Calculated properties

formula	symmetry	functional	result	expt.
CsCl-type iron monosilicide	-	r²SCAN	mass per unit volume 6.87 g/cm3; energy above the convex hull of competing phases 7 meV per atom; E_coh 4.94 eV atom⁻¹; density of states at the Fermi level 0.13 per eV per atom	FeSi (P213): density = 6.1 g/cm³
barium zinc sulfide (Ba2ZnS3)	Pnma, No. 62	HSE	calculated smallest direct gap 2.94 eV	band gap = 3.18 eV (powder, optical absorption spectrum)
AgZn2InSe4	I-4	r²SCAN	net magnetic moment μ 0.00 μ_B/atom	-
Na2Zn11Al6	R-3m	GGA-PBEsol	mass per unit volume 4.98 g/cm3; density of states at the Fermi level 0.27 per eV per atom	-